Simulation summary

| Crystal | Symmetry | System | Theory | Remark | Result | observed |
|---|---|---|---|---|---|---|
| YZn2Ga | Cmcm | - | WC | - | density of electronic states g(E) within roughly 0.2 eV on either side of the Fermi level 0.302 states/eV per atom | - |
| WPd₇ | I4/mmm | at 6 GPa | r2SCAN meta-GGA | - | dilatation ΔV/V -2.663 % | - |
| Rb2LaYO4 | P2/m | - | DFT (PBEsol) | - | compression modulus 79 GPa | - |
| C₄H₄O₂ | P1̄ | at 1 GPa | rVV10 | - | average electron effective mass 3.00 m₀ | - |
| Ca₂Fe₂Pb₂C | C2/m | - | DFT (PBEsol) | - | atomic volume 19.8 A^3/atom | - |
| SrSb₂O₄ | R3̄m | - | PET-MAD-S 1.6+D3(BJ) (machine-learned potential) | doubtful: the cell is unstable against strain in DFT | second-order elastic constant C11 97.12 GPa; second-order elastic constant C12 106.7 GPa; second-order elastic constant C13 16.20 GPa; second-order elastic constant C33 54.08 GPa; second-order elastic constant C44 -6.76 GPa | - |
| BaMgAg₂P₂O₈ | P3̄ | - | r2SCAN meta-GGA | - | compression modulus 101 GPa | - |
| YLuO₃ | Pnma | +1.5% biaxial strain in the (100) plane | r2SCAN meta-GGA | - | atomic volume 13.8 A^3/atom | - |
| Cs₃SeO₄F | I4/mcm | - | HSE06 hybrid DFT | - | atomic volume 23.1 A^3/atom | - |
| ordered Ge₂.₅Si₀.₅C₂ | Imm2 | at 3 GPa | r2SCAN meta-GGA | - | density of electronic states g(E) within roughly 0.2 eV on either side of the Fermi level 0.221 states/eV per atom | - |
| Y3MnAl3SiGe | P-6 | no spin | DFT (PBEsol) | - | density of electronic states g(E) within roughly 0.4 eV on either side of the Fermi level 0.759 states/eV per atom; ΔE vs. FM start 204.3 meV per Mn atom | - |
| BaAg₂As₂ | I4/mmm | -0.8% uniaxial strain along [001] | r2SCAN meta-GGA | - | lattice parameter a 4.585 Å; c-axis length 11.17 Å; crystallographic density D_x 7.114 g/cm^3; average nearest-neighbor distance 2.830 Å; minimum first-shell coordination distance d_min of Ba 3.492 Å; largest Ba–ligand distance in the first coordination shell 3.612 Å | unstrained BaAg2As2 (I4/mmm): a = 4.603, c = 10.867 Å (295 K, diffraction) |
| SnCN₂ | R3̄m | on the lattice of ZnCN2 | DFT (PBEsol) | - | density of electronic states g(E) within roughly 0.2 eV on either side of the Fermi level 0.154 states/eV per atom; ⟨v_F⟩ 6.972 10⁵ m/s | - |
| TaWO₅ | C2/c | - | vdW-DF-cx | - | density of electronic states g(E) within roughly 0.4 eV on either side of the Fermi level 0.333 states/eV per atom | - |
| L10 NiFe | P4/mmm | +1.12% shear strain between [001] and [100] | DFT-LDA | - | density of electronic states g(E) within roughly 0.2 eV on either side of the Fermi level 0.692 states/eV per atom; ⟨v_F⟩ 4.222 10⁵ m/s; spin polarization ratio near the Fermi energy -11.90 %; highest spin moment of any atom 2.418 Bohr magnetons; E_strain 0.636 meV per atom; shear stress component 1.815 GPa | unstrained Fe0.5Ni0.5 (alloy, Fm-3m): ordered moment 2.54 μB (single crystal, for Fe, 300 K, disordered, neutron scattering) |
| Ag9Cu | Pmmm | - | GFN1-xTB (tight binding) | - | compression modulus 110 GPa | - |